Computed values

| formula | symmetry | case | theory | remark | result | observed |
|---|---|---|---|---|---|---|
| GaAl2N3 | Immm | at 6 GPa | HSE06 | - | computed smallest direct gap 4.475 eV | GaAl2N3 (alloy, P63mc): band gap 4.87 eV (film, optical transmittance and reflectance) |
| BaSrZnAs2 | Cmc21 | - | HSE06 | - | computed smallest direct gap 1.117 eV; hole mass (harmonic mean over directions) 0.290 m_e | - |
| PbGa<sub>2</sub>S<sub>2</sub>Se<sub>2</sub> | Cccm | - | r2SCAN | - | lowest optical phonon at the zone centre (negative if imaginary) 17.51 cm⁻¹ | - |
| Ag5Cu3 | P4/mmm | +1.5% uniaxial strain along [110], other dimensions held | r2SCAN | - | lowest optical phonon at the zone centre (negative if imaginary) 47.01 cm⁻¹ | - |
| ordered MgSe<sub>0.5</sub>Te<sub>0.5</sub> | I-42d | -2.4% biaxial strain in the (001) plane | vdW-DF-cx | - | volume 29.8 Å³/atom | - |
| Pb<sub>5</sub>CdSe<sub>6</sub> | C2/m | - | HSE06 | - | computed band gap 1.18 eV | - |
| Sc2S | P4/nmm | - | r2SCAN+D3(BJ) | - | computed band gap 0.00 eV | - |
| Ga<sub>2</sub>NSb | Pmc2<sub>1</sub> | +2.4% uniaxial strain along [100] | r2SCAN | - | volume 18.9 Å³/atom | - |
| InAl2Se3 | C2/m | - | HSE06+D3(BJ) | - | electron effective mass 0.44 m_e | - |
| La4Si3GeO14 | Pm | - | PBEsol | without LO-TO splitting | highest zone-center phonon 981 cm-1 | - |
| HfZrTa2V4Ge4 | I4mm | - | HISS | - | volume 15.6 Å³/atom | - |
| HfTiInN | P-3m1 | - | r2SCAN+D3(BJ)-ATM | - | volume 15.4 Å³/atom | - |
| WCr<sub>5</sub> | Cmmm | - | r2SCAN | doubtful | volume 13.2 Å³/atom | - |
| AlB2-type NbB2 | P6/mmm | +3.6% shear strain between [11-20] and [0001] | WC | - | density of states within about 0.2 eV of the Fermi level 0.343 states/eV per atom; mean Fermi velocity 8.099 10⁵ m/s | - |
| LaYV<sub>2</sub>O<sub>8</sub> | I-4m2 | - | r2SCAN+D3(BJ) | - | static dielectric constant 11.7 | - |
| PtSBr<sub>2</sub> | P2<sub>1</sub>/m | -1% biaxial strain in the (100) plane | HLE17 | - | computed band gap 1.62 eV | - |
| Cu8SF6 | R-3 | - | r2SCAN | doubtful: two programs disagree under PBEsol | lattice constant c 10.33 Å | - |
| LaPtSi | I4<sub>1</sub>md | -1.5% biaxial strain in the (001) plane, other dimensions held | HSE06 | - | lowest optical phonon at the zone centre (negative if imaginary) 70.27 cm⁻¹ | - |
| ordered In<sub>0.4</sub>Ga<sub>0.4</sub>Al<sub>0.2</sub>N | R3m | - | CAM-B3LYP+SOC | - | computed band gap 4.63 eV | - |
| Li<sub>3</sub>H<sub>3</sub>ICl<sub>2</sub>Br<sub>3</sub> | Cm | - | LDA | doubtful | hole mass (harmonic mean over directions) 0.461 m_e | - |
| Na<sub>2</sub>YAgI<sub>2</sub>Br<sub>4</sub> | P1 | - | WC | - | volume 32.8 Å³/atom | - |
| MgAlInS4 | P222 | - | TM | - | volume 22.9 Å³/atom | - |
| Ga<sub>3</sub>AlB<sub>3</sub>N<sub>7</sub> | R3m | - | TASK | - | electron effective mass 0.41 m_e | - |
| AgBa2TlI6 | R3 | - | PBEsol | - | volume 44.0 Å³/atom | - |